## Ti4SiC2Sb (space group P-6m2)
LAK results
density of states within about 0.4 eV of the Fermi energy: 0.480 states/eV per atom

## InNiCoHf(110) surface (space group F$\bar{4}$3m), 4.4-Å-thick slab
PBEsol results
surface energy γ: 1.71 J/m^2

## CuAu-ordered InCuS$_2$
LDA results
formation energy per atom: -0.63 eV per atom
observed: InCuS2 (I-42d): formation enthalpy -221.7 kJ/mol, or -0.5744 eV/atom

## MgLa2CBi (space group P4/mmm), Sn substituting for Mg, 1 in 6
LDA results
density of states within about 0.4 eV of the Fermi energy: 0.439 states/eV per atom

## In$_3$Rh$_2$La$_3$ (space group P$\bar{1}$), neutral missing La atom (14-fold site), vs. pure elements, 32 atoms/cell
mBEEF results
remark: doubtful: it includes the strain energy of another functional's geometry
ΔE$_f$: 2.66 eV

## Ga$_{10}$NiLa$_2$(101) surface (space group I4/mmm), 4.2-Å-thick slab
PET-OMat-S (machine-learned potential) results
surface energy γ: 0.83 J/m^2

## NbMo3S4Se4, Fe substituting for Mo (next to 2 S and 4 Se) in a sheet, 11.1% Fe
GFN1-xTB (tight binding) results
density of states within about 0.4 eV of the Fermi energy: 0.490 states/eV per atom

## NdRhSi3 (space group I4mm)
LDA (VWN) results
density of states within about 0.2 eV of the Fermi energy: 2.389 states/eV per atom
spin polarization near the Fermi level: 87.51 %
largest on-site spin moment: 3.190 Bohr magnetons

## ZrTiNbN3 (space group C2/c)
SevenNet-0 (machine-learned potential) results
formation energy per atom: -1.48 eV per atom

## AcFBrI (space group R3m), 2D sheet, 3L
r2SCAN+D3(BJ) results
remark: doubtful
E$_{vac}$ − E$_{CBM}$: 2.85 eV

## Au8Sn (space group I4/mmm), (110) surface, 12.5 Å film
PBEsol results
mean nearest-neighbour distance: 2.857 Å
distance between the top and bottom atomic planes of the slab: 10.40 Å
shortest interatomic contact: 2.835 Å

## In$_4$BaSb$_2$(010) surface (space group C2/m), 12.7-Å-thick slab
PBEsol results
surface energy γ: 0.45 J/m^2

## ScPbIO6 (space group P312), neutral Cu interstitial, 27-atom cell, from the pure elements
r²SCAN results
remark: doubtful: two programs disagree under PBEsol
ΔE$_f$: 1.26 eV

## scheelite-type BaMoO4 (space group I41/a), Gd substituting for Mo, 1 in 4
HSE06 results
calculated energy gap between occupied and unoccupied states: 2.227 eV
net spin magnetisation per cell: 4 Bohr magnetons
largest on-site spin moment: 6.772 Bohr magnetons

## MgCdSeTe (space group R3m), (11-20) surface, 6.6 Å film
HISS+SOC results
ionization potential (IP): 6.15 eV

## InCd$_3$ScO$_6$ (space group R3m), neutral missing Sc atom, 44-atom simulation cell
TASK results
net spin magnetisation per cell: 3 Bohr magnetons
largest on-site spin moment: 0.328 Bohr magnetons

## In$_2$PAs (space group Pmm2), neutral missing In atom (site 1 of 5), vs. pure elements, 32 atoms/cell
WC results
remark: doubtful: it includes the strain energy of another functional's geometry
ΔE$_f$: 3.05 eV

## In$_3$Zr(100) surface (space group I4/mmm), 10.6-Å-thick slab
PBEsol results
surface energy γ: 1.30 J/m^2

## Zr2TiO4 (space group Fmmm)
r2SCAN+rVV10 results
reflectivity at 589 nm: 61.17 %
index of refraction at 589 nm: 2.432
index of refraction at 193 nm: 2.121
193 nm extinction coefficient: 0.407

## Sc$_2$MgN(10$\bar{1}$0) surface (space group P6$_3$/mmc), 5.5-Å-thick slab
LDA results
remark: doubtful: it includes the strain energy of another functional's geometry
surface energy γ: 1.53 J/m^2

## Sn$_2$Ga$_6$Cu$_3$Ca$_3$Si (space group C2)
r²SCAN results
calculated bandgap: 0.00 eV

## NiAs-type TiSe (space group P63/mmc)
HSE06 results
density of states within about 0.4 eV of the Fermi energy: 0.455 states/eV per atom

## ZnGePAs (space group Cc)
OFR2 results
hole eff. mass (directional harmonic avg.): 0.143 mₑ

## PtVSSe$_3$ (space group Cm)
r2SCAN+D3(BJ) results
volume: 20.4 A^3/atom